[LDA] PbHCl [#129]: hole mass (harmonic mean over directions) = 0.388 m_e
[GGA-PBEsol] AlB2N2P [#119], -2.4% strain applied along the [100] axis: hole mass (harmonic mean over directions) = 0.338 m_e, energy relative to the unstrained cell = 7.468 meV/atom, uniaxial stress, positive in tension = -10.81 GPa
[GGA-PBE] ZnO [F-43m]: hole mass (harmonic mean over directions) = 0.372 m_e [lab value: ZnO (wurtzite, P63mc): hole mass = 0.59 m_e (single value)]
[MS2] B2NP [P-4m2], -0.5% biaxial strain in the (001) plane: hole mass (harmonic mean over directions) = 0.352 m_e
[vdW-DF-C09] InBPSb [#160], (0001) in-plane biaxial strain of +3%, no out-of-plane cell relaxation: hole mass (harmonic mean over directions) = 0.104 m_e, energy relative to the unstrained cell = 20.04 meV/atom, mean in-plane stress, positive in tension = 4.550 GPa
[GGA-PBE] α-GeTe [#160], (0001)-plane biaxial strain: -1%: hole mass (harmonic mean over directions) = 0.203 m_e, energy relative to the unstrained cell = 1.554 meV/atom, mean in-plane stress, positive in tension = -0.886 GPa [lab value: GeTe (R3m): hole mass = 0.3 m_e (2e+20 carriers per cm³, density-of-states)]
[GGA-PBEsol] α-Ga2O3 [#167]: hole mass (harmonic mean over directions) = 1.374 m_e, shear modulus (Hill average) = 94.91 GPa, Young's modulus (Hill average) = 248.8 GPa, elastic constant C11 = 383.2 GPa, elastic constant C12 = 175.9 GPa [lab value: Ga2O3 (C2/m): shear modulus = 79.9 GPa (single crystal, resonant ultrasound spectroscopy); Ga2O3 (R-3c): Young's modulus = 283.4 GPa (film, (0001) face, nanoindentation)]
[LDA] LiBaAs [P63/mmc]: hole mass (harmonic mean over directions) = 0.170 m_e, shear modulus (Hill average) = 30.90 GPa, Young's modulus (Hill average) = 74.60 GPa, elastic constant C11 = 87.86 GPa, elastic constant C12 = 18.68 GPa
[GGA-PBEsol] CsAu [#221], (110)-plane biaxial strain: +1.2%: hole mass (harmonic mean over directions) = 0.145 m_e, shear modulus (Hill average) = 7.91 GPa, Young's modulus (Hill average) = 19.94 GPa, energy relative to the unstrained cell = 0.799 meV/atom, mean in-plane stress, positive in tension = 0.305 GPa
[GGA-PBEsol] YScGa2N4 [#99], with the lattice vectors of YScIn2N4 (remark: doubtful: the gap is so narrow that the bands may be inverted): hole mass (harmonic mean over directions) = 0.257 m_e
[WC] MgO [Fm-3m]: hole mass (harmonic mean over directions) = 0.845 m_e
[LDA] zinc-blende SiC, (001)-plane biaxial strain: -1.2% (remark: doubtful): hole mass (harmonic mean over directions) = 0.511 m_e [lab value: unstrained SiC (3C, F-43m): hole mass = 0.45 m_e]
[LDA] RbLaS2 [#166]: hole mass (harmonic mean over directions) = 0.714 m_e
[GGA-PBEsol] MgGeN2 [#156], (0001)-plane biaxial strain: -1.5% (remark: doubtful): hole mass (harmonic mean over directions) = 0.494 m_e
[GGA-PBE] AgHF2 [#166] (remark: doubtful): hole mass (harmonic mean over directions) = 5.117 m_e
[LDA] InAl2As3 [#156]: hole mass (harmonic mean over directions) = 0.162 m_e
[r²SCAN] AlBN2 [#115], applied [001]–[100] shear of +3% (remark: doubtful): hole mass (harmonic mean over directions) = 1.323 m_e
[GGA-PBEsol] zinc-blende BAs, (001)-plane biaxial strain: +1.5%: hole mass (harmonic mean over directions) = 0.220 m_e, energy relative to the unstrained cell = 5.414 meV/atom, mean in-plane stress, positive in tension = 4.441 GPa
[r²SCAN] fluorite-type SrF2: hole mass (harmonic mean over directions) = 2.241 m_e
[MS2] delafossite CuGaO2 [R-3m], +1.2% uniaxial strain along [0001] (remark: doubtful): hole mass (harmonic mean over directions) = 1.919 m_e
[GGA-PBEsol] fluorite-type HgF2, external pressure of 3 GPa: hole mass (harmonic mean over directions) = 2.324 m_e
[GGA-PBEsol] half-Heusler TiNiSi: hole mass (harmonic mean over directions) = 1.143 m_e, shear modulus (Hill average) = 100.1 GPa, Young's modulus (Hill average) = 251.1 GPa, elastic constant C11 = 288.3 GPa, elastic constant C12 = 111.5 GPa
[GGA-PBEsol] Na3As-type Li3P: hole mass (harmonic mean over directions) = 0.650 m_e, shear modulus (Hill average) = 35.46 GPa, Young's modulus (Hill average) = 82.55 GPa, elastic constant C11 = 102.0 GPa, elastic constant C12 = 22.10 GPa
[LDA] Mg3PbSe4 [#215]: hole mass (harmonic mean over directions) = 0.663 m_e
[GGA-PBEsol] ZnSiN2 [#166], (0001)-plane biaxial strain: +1.6% (remark: doubtful): hole mass (harmonic mean over directions) = 0.675 m_e
[TPSS] tetragonal rutile SnO2, (001)-plane biaxial strain: -0.75%: hole mass (harmonic mean over directions) = 1.392 m_e, energy relative to the unstrained cell = 1.388 meV/atom, mean in-plane stress, positive in tension = -2.221 GPa
[PW91] YGaN2 [#115], (110)-plane biaxial strain: +1.5%: hole mass (harmonic mean over directions) = 1.479 m_e, energy relative to the unstrained cell = 2.189 meV/atom, mean in-plane stress, positive in tension = 1.508 GPa
[GGA-PBEsol] matlockite-type BaFI [#129] (remark: doubtful): hole mass (harmonic mean over directions) = 0.861 m_e
[GGA-PBEsol] Li4I3Cl [#221] (remark: doubtful): hole mass (harmonic mean over directions) = 0.867 m_e
[GGA-PBEsol] zinc-blende GaAs, external pressure of 6 GPa: hole mass (harmonic mean over directions) = 0.120 m_e, shear modulus (Hill average) = 45.25 GPa, Young's modulus (Hill average) = 117.3 GPa, elastic constant C11 = 136.0 GPa, elastic constant C12 = 75.79 GPa [lab value: GaAs (F-43m) at ambient pressure: hole mass = 0.45 m_e (valence band mass), Young's modulus = 116 GPa; GaAs (zincblende, F-43m) at ambient pressure: shear modulus = 48.8 GPa (isotropic polycrystal average), C11 = 118.77 GPa (single crystal, 298 K, adiabatic), C12 = 53.2 GPa (single crystal, pure)]
[GGA-PBEsol] rorisite (CaFCl) [#129], (001)-plane biaxial strain: +3% (remark: doubtful): hole mass (harmonic mean over directions) = 1.567 m_e
[r²SCAN] CaCN2 [#166], (0001)-plane biaxial strain: -0.8%: hole mass (harmonic mean over directions) = 0.860 m_e, energy relative to the unstrained cell = 0.746 meV/atom, mean in-plane stress, positive in tension = -0.965 GPa